Calculations on ErOH in F-43m with DFT (r2SCAN) yield a V/N of 11.8 Å^3/atom.
With DFT (r2SCAN), we obtain for CaPt5 in P6/mmm a theoretical VBM–CBM gap of 0.00 eV.
Calculations on AgAl3Bi2Se2 in P-4m2 with hybrid DFT (HSE06) yield a density ρ of 5.597 g/cm3, an average nearest-neighbor distance of 2.596 Å, a lattice parameter along the a axis of 4.289 Å, a cell parameter along the c axis of 12.33 Å and a mean distance d_avg of the 4 nearest atoms from the Bi site of 2.697 Å.
Calculations on SiBr4 in C2/c with HSE06+BSE yield an E_b (lowest direct exciton) of 1.978 eV, a spectral position of the lowest-energy bright exciton of 4.345 eV, a strong-absorption edge at α = 10 × 10⁴ cm⁻¹ of 4.239 eV, a power reflection coefficient at 589 nm of 8.761 % and a refractive index at 589 nm of 1.841.
Calculations on CrSO6 in P4/mmm with LAK yield a total magnetic moment per atom of 0.27 μ_B/atom.
Calculations on MnTe in P42/mnm with DFT-PBEsol (remark: not the ground state) yield a total magnetic moment per atom of 2.45 μ_B/atom.
With DD-PBE0, we obtain for TeBiCl in P3m1 a theoretical smallest direct gap of 1.876 eV. Measurements on TeBiCl (polar hexagonal layered, P63mc) find a band gap of 0.7 eV (optical spectroscopy).
With rVV10, we obtain for C22H12N2O2S in P-1 (under 1.5 GPa) (remark: doubtful) an effective mass of electrons of 4.22 mₑ.
Calculations on Fe5Co2Ni5 in C2/m with hybrid DFT (HSE06) (remark: doubtful: it includes the strain energy of another functional's geometry) yield an enthalpy of formation of -0.16 eV atom⁻¹.
Calculations on Ca2MnO3 in Immm (uniaxial strain ε = +1.2% along [010]) with hybrid DFT (HSE06) yield a theoretical VBM–CBM gap of 4.11 eV.
With rVV10, we obtain for Ta2Mn3Al in Cmmm a density of states N(E) averaged over approximately E_F ± 0.2 eV of 0.703 states/eV per atom, a spin polarization near E_F of -79.55 % and a largest atomic spin magnetic moment of 0.940 μB.
With AM05, we obtain for Sc2CS in P-4m2 a density of states N(E) averaged over approximately E_F ± 0.2 eV of 0.144 states/eV per atom.
With DFT-PBEsol, we obtain for RbZn2I5 in C2 an effective mass of electrons of 0.31 mₑ.
With SCAN+rVV10, we obtain for PtTeSe4 in C2/m (remark: doubtful: it includes the strain energy of another functional's geometry) an enthalpy of formation of -0.17 eV atom⁻¹.
Calculations on BaSr2Ti3O9 in P-3m1 (uniaxial strain ε = +0.8% along [11-20]) with mBJ yield an effective mass of electrons of 0.79 mₑ.
With rVV10, we obtain for AlGaS2 in Cm a V/N of 22.4 Å^3/atom.
Calculations on HfZrTa4Mo2C6 in Pm (under biaxial strain of -1.5% in the (010) plane) with hybrid DFT (HSE06) yield a V/N of 12.1 Å^3/atom.
Calculations on Y6CuAuAl4 in I4/mmm with DFT-PBEsol yield an enthalpy of formation of -0.46 eV atom⁻¹.
With DFT (LDA), we obtain for RhSn2 in Cmce (under biaxial strain of +2% in the (010) plane) a theoretical VBM–CBM gap of 0.00 eV. As measured, unstrained RhSn2 (C16, I4/mcm) has a band gap of 0 eV (a metal, no gap).
Calculations on a sheet of WMoS3Te with optB88-vdW yield a hole eff. mass (directional harmonic avg.) of 3.230 mₑ.
Calculations on PdNi2AuIn2 in Cmmm with PBEsol+DMFT yield a largest long-lived d-shell local moment in the paramagnetic state of 0.135 μB, a largest unscreened (instantaneous) d-shell local moment of 0.995 μB and a mass enhancement factor of 1.423.
With CHGNet 0.3.0 (machine-learned potential), we obtain for PbGe2SSe2 in Imm2 a V/N of 25.7 Å^3/atom.
With MACE-MPA-0 (machine-learned potential), we obtain for LuAsO3 in R3m a V/N of 16.6 Å^3/atom.
Calculations on BaPd2 in P6/mmm with DFT-PBEsol yield an enthalpy of formation of -0.41 eV atom⁻¹.